DFT results

compound  space group  system  experimental value  theory  remark  result
Zr2TiNiSi4  Pm  -  -  PBE  -  density of states N(E) averaged over approximately EF ± 0.2 eV 0.507 states/eV per atom
15R-ZnS  R3m  -  -  PBE  doubtful: it includes the strain energy of another functional's geometry  total energy with respect to the P3m1 structure -0.61 meV/atom
RuCoNi2Si8  #99  -  -  PBE  -  density of states N(E) averaged over approximately EF ± 0.4 eV 0.286 states/eV per atom
MgScSe2I  #119  at 4.5 GPa  -  r2SCAN  -  lowest Γ-point phonon frequency excluding acoustic modes (imaginary reported as negative) 31.50 1/cm
SnV4O12  #5  -  -  PBE+U  -  E_f -2.23 eV atom⁻¹
ordered Ge1.5Si1.5N4  #146  -4.5% biaxial strain in the (0001) plane  -  PW91  -  theoretical band gap Eg 3.33 eV
FePt2Ni  #123  -  -  rSCAN  doubtful: it includes the strain energy of another functional's geometry  E_f -0.29 eV atom⁻¹
La2IrIn8  #123  +1.2% biaxial strain in the (001) plane  unstrained La2IrIn8 (P4/mmm): volume = 24.79 Å³/atom (293 K, diffraction)  optB88-vdW  -  atomic volume 26.4 Å^3/atom
Cu2CoSnTe4  #5  -  -  PBE  -  mass per unit volume 5.964 g/cm³; average distance from each atom to its closest neighbor 2.594 angstrom; lattice parameter a 8.623 angstrom; b-axis length 12.18 angstrom; c-axis length 6.096 angstrom; conventional unit-cell parameter β 134.8 degrees
ordered MgHf0.5Zr0.5O3  #123  -  -  HSE06@PBE  -  theoretical band gap Eg 2.14 eV
cubic SrHfO3  Pm-3m  -  -  WC  without LO-TO splitting  highest-frequency Γ mode without LO–TO splitting 604 1/cm
MgIn2HfO6  #164  -  -  PBEsol  doubtful  directional harmonic mean hole mass ⟨1/mh*⟩⁻¹ 1.506 mₑ
ordered In0.1Ga0.1Al0.8As  #8  -  -  PBE  -  E_f -0.44 eV atom⁻¹
ordered Mg0.5Cd0.25Zn0.25S  #123  -  -  r2SCAN+rVV10  -  atomic volume 17.9 Å^3/atom
NbMo2  #164  -  -  PBEsol  -  Debye temperature (elastic) 426.7 K
ordered Si1.5Ge0.5C  #44  -0.8% uniaxial strain along [100]  -  LAK  -  density of states N(E) averaged over approximately EF ± 0.2 eV 0.119 states/eV per atom
HfNbO4  P-4m2  +1% biaxial strain in the (001) plane  -  PBE  -  lattice parameter a 3.614 angstrom; c-axis length 5.123 angstrom; mass per unit volume 8.323 g/cm³; average distance from each atom to its closest neighbor 2.062 angstrom; shortest O nearest-neighbour distance 2.053 angstrom; maximum first-shell bond length around oxygen 2.071 angstrom
ZrMoCN  #156  -3% uniaxial strain along [0001]  -  r2SCAN  -  mean strain normal to the load axis 1.585 %
IrO2  -  sheet  -  PBE  -  average distance from each atom to its closest neighbor 2.031 angstrom; out-of-plane distance between the outermost atoms 1.805 angstrom; lattice parameter a 3.152 angstrom; average distance from the Ir site to its 6 nearest neighbors 2.031 angstrom
WC-type molybdenum mononitride  -  -  MoN (P63mc): volume = 10.01 Å³/atom (diffraction)  LDA  -  atomic volume 9.8 Å^3/atom
manganese silicon nitride  #33  +1.2% biaxial strain in the (001) plane  unstrained MnSiN2 (Pna21): volume = 10.83 Å³/atom (diffraction)  SevenNet-0 (machine-learned potential)  -  atomic volume 11.3 Å^3/atom
AlPt  #221  on the lattice of NiPt  unstrained AlPt (P213): band gap = 0 eV (a metal, no gap)  r2SCAN  -  theoretical band gap Eg 0.00 eV
PdNi3GeSi3  Pm  -1% uniaxial strain along [010]  -  r2SCAN+rVV10  -  density of states N(E) averaged over approximately EF ± 0.2 eV 0.317 states/eV per atom
ordered Si3.5Ge1.5C2  #44  -  -  MACE-MPA-0 (machine-learned potential)  -  atomic volume 14.2 Å^3/atom
ordered Sn0.2Si0.8C  #156  -3.6% biaxial strain in the (0001) plane, other dimensions held  -  PBE  -  strain energy 51.96 meV/atom; average in-plane normal stress (+ tensile, − compressive) -21.24 GPa
IrCoAl2  #123  -  -  PBE  -  atomic volume 12.7 Å^3/atom
Co4AgPdSn2  #160  -  -  PET-OMat-S (machine-learned potential)  without LO-TO splitting  highest-frequency Γ mode without LO–TO splitting 198 1/cm
α-quartz GeO2  P3221  -  density = 4.228 g/cm³ (hexagonal, α-quartz type), a = 4.987, c = 5.652 Å (α-quartz type, 299 K)  PBEsol  -  mass per unit volume 4.275 g/cm³; average distance from each atom to its closest neighbor 1.751 angstrom; lattice parameter a 4.977 angstrom; c-axis length 5.685 angstrom; d_min(Ge–any atom) 1.751 angstrom
CdI2-type iron(II) bromide  -  -  -  HSE06  doubtful: the run may have ended in a false, metastable or unconverged electronic or spin state  theoretical band gap Eg 0.00 eV
Ti2PtAg  #123  -  -  SCAN  doubtful: it includes the strain energy of another functional's geometry  E_f -0.56 eV atom⁻¹
PbCl2  -  sheet  -  r2SCAN  -  electron affinity 4.10 eV
gallium nitride  -  -  bulk modulus = 202.4 GPa (experimental value quoted from Tsuchiya et al.)  r2SCAN  -  bulk modulus K 196 GPa